First-principles data

Compound & Space group & System & experiment & Functional & Remark & Result \\
\hline
Y3PtAl3Si2 & P-62m & (10-10) facet, film 11.8 angstroms in thickness & - & HSE12 & doubtful & D(E) averaged from about 0.2 eV below to about 0.2 eV above EF 0.187 states/eV per atom \\
Pd2AsTe & P-6m2 & - & - & r²SCAN & doubtful & mean magnitude of the group velocity on the Fermi surface 5.968 10⁵ m/s \\
Sn2TiO4 & P42/mbc & Mo_Sn center, substituted fraction x = 1/8 & - & PBEsol & doubtful: the moment doesn't fit the electron count, so bands are partly filled on this k-mesh & total spin magnetic moment of the cell 2.999 Bohr magnetons; largest on-site spin moment 1.353 Bohr magnetons \\
ordered GaP0.4Sb0.6 & Imm2 & - & GaP0.4Sb0.6 (alloy, zinc blende, F-43m): band gap = 1.04 eV (film, 300 K, spectroscopic ellipsometry) & r2SCAN+D3(BJ)-ATM & - & calculated lowest direct bandgap 0.522 eV \\
AcZnPO & P4/nmm & - & - & r²SCAN & - & mean atomic volume 19 Å³ per atom \\
Zr4SiC2 & P21/m & neutral V_Zr center (16-fold site), 28-atom supercell, referenced to the pure elements & - & r²SCAN & - & defect formation enthalpy ΔHf 4.3 eV \\
Ru4CoAl5 & P4/mmm & (110) facet, film 8.3 angstroms in thickness & - & HSE12 & - & calculated Eg 0.0 eV \\
Ta2Pd9Te & P4/mmm & substitutional vanadium impurity at the Ta site, substituted fraction x = 1/4 & - & HSE06 & - & energy of substitution 0.0 eV \\
Ta2CSb2 & R-3m & - & - & r2SCAN+D3(BJ) & - & D(E) averaged from about 0.2 eV below to about 0.2 eV above EF 0.421 states/eV per atom \\
Zr2Ti3Ni2 & C2/m & (110) facet, film 14.3 angstroms in thickness & - & r²SCAN & - & D(E) averaged from about 0.2 eV below to about 0.2 eV above EF 1.091 states/eV per atom \\
TaWV2S8 & P3m1 & neutral W_V center (site 2 of 2), 36-atom supercell, referenced to the pure elements & - & rev-vdW-DF2 & - & defect formation enthalpy ΔHf 0.3 eV \\
Co3Ga2Al2 & R-3m & - & - & HSE06 & doubtful: it includes the strain energy of another functional's geometry & formation enthalpy -0.2 eV/atom \\
TiRu3RhAl3 & P4mm & (110) facet, film 6.4 angstroms in thickness & - & r²SCAN & - & workfunction 4.7 eV \\
Sr3YZn4 & P4/mmm & (110) facet, film 10.6 angstroms in thickness & - & PET-MAD-S 1.6 (machine-learned potential) & - & surface formation energy 0.7 J/m^2 \\
Zr4GaSi & I422 & neutral V_Si center, 24 atoms per supercell & - & PBEsol & - & D(E) averaged from about 0.4 eV below to about 0.4 eV above EF 0.891 states/eV per atom \\
Sr2Ag3GaAl4 & P-4m2 & neutral V_Ag center (4-fold site), 30-atom supercell, referenced to the pure elements & - & HSE06 & doubtful: it includes the strain energy of another functional's geometry & defect formation enthalpy ΔHf 0.9 eV \\
NbCoCuIn & F-43m & (110) facet, film 6.5 angstroms in thickness & - & HSE06 & doubtful: it includes the strain energy of another functional's geometry & surface formation energy 1.9 J/m^2 \\
Sc3HfTi4N8 & C2/m & - & - & SevenNet-0 (machine-learned potential) & - & mean atomic volume 11 Å³ per atom \\
Pb4SnS4Se & C2/m & neutral Sn_Pb center (next to 6 S), 30-atom supercell, referenced to the pure elements & - & SCAN+rVV10 & doubtful: it includes the strain energy of another functional's geometry & defect formation enthalpy ΔHf 0.3 eV \\
Sc4In3N7 & Imm2 & O substituting for N (site 3 of 7), 1 in 14 & - & r2SCAN+D3(BJ) & doubtful & total spin magnetic moment of the cell 0.125 Bohr magnetons; largest on-site spin moment 0.015 Bohr magnetons \\
CaBiO2I & I4mm & In substituting for Ca, 1 in 5 & - & DD-r2SCANH & - & calculated largest Eg near the Fermi energy 1.573 eV; calculated gap between the highest occupied and lowest unoccupied levels 1.501 eV; total spin magnetic moment of the cell 1 Bohr magnetons; largest on-site spin moment 0.408 Bohr magnetons \\
Sr5N2Se2 & C2/m & - & - & PBEsol & - & calculated Eg 0.7 eV \\
Pt8Au & I4/mmm & neutral Au_Pt center (next to 1 Au and 11 Pt), 27-atom supercell, Pt-rich conditions & - & MACE-MPA-0 (machine-learned potential) & - & defect formation enthalpy ΔHf -0.1 eV \\
MgAl2O4 & Cmcm & Rh substituting for Al, 1 in 12 & - & HSE06 & - & calculated largest Eg near the Fermi energy 4.402 eV; calculated gap between the highest occupied and lowest unoccupied levels 4.402 eV \\
KInSbH & R3m & (11-20) facet, film 11.3 angstroms in thickness & - & HSE06 & - & surface formation energy 0.4 J/m^2 \\
K2SBr3Cl3 & Fmm2 & - & - & DD-r2SCANH & - & calculated Eg 3.2 eV \\
Ta2CoNi5Al4 & I4/mmm & - & - & r²SCAN & - & formation enthalpy -0.5 eV/atom \\
Ga8NAs7 & R3 & neutral N-on-As antisite (site 2 of 3), 32-atom cell & - & HSE06 & - & calculated gap between the highest occupied and lowest unoccupied levels 0.052 eV \\
Rb2NaAs & Cmcm & - & - & PBEsol & - & a-axis length 5.396 Å; cell length b 9.330 Å; unit cell dimension c 11.15 Å; D_calc 3.182 g/cm³; mean nearest-neighbour distance 3.354 Å; average nearest-neighbor distance around As (CN = 3) 3.113 Å \\
ScHfIr2 & P4/mmm & - & - & HSE06 & doubtful & D(E) averaged from about 0.4 eV below to about 0.4 eV above EF 0.318 states/eV per atom \\
ScFe4As2 & P42/mnm & (100) facet, film 10.4 angstroms in thickness & - & PBEsol & - & workfunction 4.6 eV \\
Y5Cu4Ga & P4/mmm & (110) facet, film 4.9 angstroms in thickness & - & PET-MAD-S 1.6 (machine-learned potential) & - & surface formation energy 1.0 J/m^2 \\